* 40 nm of Si with 6×10²⁰ cm⁻³ P on 1×10¹⁸ cm⁻³ B, after 0.0016 s at 1150 °C: our DFT code (PBEsol) sheet resistance Rsq 129 Ω/sq, surface active concentration C_act 31.9 10¹⁹ cm⁻³
* rubidium lutetium selenide RbLuSe2 (#186): r2SCAN+rVV10 mass density 5.94 g/cc, formation energy ΔEcp relative to the most competing phases 16 meV/atom, atomisation energy per atom 4.65 eV per atom
* Ca-Ni-Bi compound CaNiBi (#194): r2SCAN+rVV10 average volume per atom 24 Å3/atom
* magnesium copper antimonide Mg5Cu3Sb5 (#119): r2SCAN total magnetic moment per atom 0.0 μB per atom
* La-Pb compound LaPb2 (#141): r2SCAN total magnetic moment per atom 0.0 μB per atom
* Hg2SCl2 (#122): r2SCAN formation energy from the elements -0.6 eV per atom
* Ga3InAs4 under +1.5% strain: PBEsol energy above the parent binary compounds 17.3 meV/atom
* SrN2 (I4/mmm): a learned potential, on slabs that it relaxed and DFT didn't mean surface energy γ of the equilibrium morphology (slabs relaxed by ML force field, not by DFT) 0.64 J m-2, area fraction of the dominant facet family in the Wulff shape (MLIP-relaxed slabs, no DFT relaxation) 69 %, flatness of the Wulff construction from slabs optimized with a machine-learned interatomic potential and not with DFT 1, elongation of the Wulff polyhedron based on surface slabs relaxed by a machine-learned force field instead of DFT 1.19, Wulff particle sphericity Ψ (surface slabs relaxed by a machine-learning force field, not DFT) 0.81
* zinc beryllium selenide ZnBeSe2 (#33): HSE06 theoretical bandgap 3.7 eV
* tetragonal LiInO2: r2SCAN average volume per atom 11 Å3/atom
* MoS2: monolayer MoS2 with 3 H added and 1 S removed, structure 313d01: r2SCAN energy change from the start -0.38 eV
* GaP (dopant: Zn, doping density: 10^15.5/cm³, growth: 600 °C at anion share 0.7): VASP (PBEsol) (remark: in holes, at the solubility limit) common logarithm of the doping limit per cubic centimetre 19.57
* GeSe (Cmc21): r2SCAN+D4 theoretical smallest direct band-gap energy Eg,dir 1.05 eV; vs observed: GeSe (orthorhombic layered, Pnma): smallest direct gap 1.21 eV (300 K, photoreflectance)
* cubic AlN, doped with 10^19 cm⁻³ Mg, grown at 1400 °C with anion share 1: VASP (PBEsol) acceptor binding energy 0.252 eV
* magnesium ruthenium hydride Mg2RuH6 (#225): r2SCAN+rVV10 theoretical smallest direct band-gap energy Eg,dir 3.49 eV
* delafossite SmCuO2, O self-interstitial (O_i): r2SCAN (remark: 4f moments left out) single-atom oxygen binding energy in the host 0.95 eV, volume occupied by a single inserted O atom 1.2 Å³, net cell magnetic moment change ΔM for one added O atom 2 μB, magnitude of ΔV on incorporation of one O atom 1.2 Å³
* sodium lithium oxide NaLiO2 (#194): HSE06 theoretical bandgap 3.7 eV
* niobium ruthenium boride NbRuB (#51): r2SCAN mass density 9.33 g/cc, formation energy ΔEcp relative to the most competing phases 9 meV/atom, atomisation energy per atom 6.93 eV per atom, density of states at the Fermi energy 0.52 per eV per atom
* YNbSi (P4/nmm), compare: mixture: LDA against the same mixture LDA energy relative to the mixture of competing phases -13 meV/atom
* Na2PbCl6 (P312), (0001) surface: band alignment in G0W0 (on r2SCAN's bands) IP (G0W0) 10.11 eV, electron affinity χ of the lowest-energy surface from G_0W_0 6.36 eV
* Si: the Si(001) surface with 1 P and 1 H added, structure 4461b2: our DFT code (PBEsol) energy change from the start -1.50 eV
* cesium yttrium zinc telluride CsYZnTe3 (#63): the study of doping limits (r2SCAN+rVV10, against HSE06's band edges) E_pin(p-type) − E_VBM -0.48 eV, n-type doping limit below the conduction band minimum 0.38 eV
* Mn3Si2Te6 (#163): r2SCAN total magnetic moment per atom 0.5 μB per atom
* yttrium iron boride YFe2B2 (#139), NM calculation: r2SCAN formation energy from the elements -0.3 eV per atom